DFT results

Crystal & Space group & System & Theory & Remark & Result & measured \\
\hline
antiperovskite Mn$_3$GaC & No. 221 & - & optB86b-vdW & the magnetic order is undecided & largest site-resolved magnetic moment 1.21 Bohr magnetons; saturation magnetization 0.86 T; magnitude of the spin polarization at the Fermi level 41 %; energy by which FM order is favored over the best competing order 4 meV per magnetic atom & ordered moment = 1.8 μB (for Mn, neutron diffraction), saturation moment per atom = 0.852 μB (cubic perovskite, ferromagnetic cubic phase) \\
monoclinic BaCuSiTe$_3$ & No. 7 & Vac$_{\mathrm{Te}}^{×}$ center, Te-rich chemical potentials & r2SCAN+rVV10 & - & formation energy E$_f$ 1.91 eV & - \\
rhombohedral NbTeSe & No. 160 & - & r2SCAN+D4 & - & density 6.59 g/cm^3; energy relative to the most stable decomposition products 13 meV/atom; density of states at the Fermi level 0.39 per eV per atom & - \\
cubic SrW$_4$O$_{12}$ & No. 229 & - & r2SCAN+U & - & largest site-resolved magnetic moment 0.06 Bohr magnetons; saturation magnetization 0.02 T; magnitude of the spin polarization at the Fermi level 2 % & - \\
monoclinic Th$_4$GeSb$_3$ & No. 13 & - & RPBE & - & RPBE ΔE$_{ads}$(*N) -1.05 eV & - \\
Ti5MoN6 & C2/m & compare: mixture & PBEsol against the same mixture relaxed again & - & PBEsol decomposition energy ΔE$_{decomp}$ (compound minus competing-phase mixture) 28 meV/atom & - \\
rhombohedral CdIn$_4$Sb$_4$S (11-20) & No. 160 & - & RPBE & relaxed again to a volume 9% larger than its try's & RPBE ΔE$_{ads}$(*H) 0.73 eV & - \\
monoclinic MgGa$_2$SnN$_4$ (0 1 0) & No. 7 & - & r2SCAN+rVV10 & - & semi-local DFT ionization potential (IP) 5.48 eV; semilocal EA 3.70 eV & - \\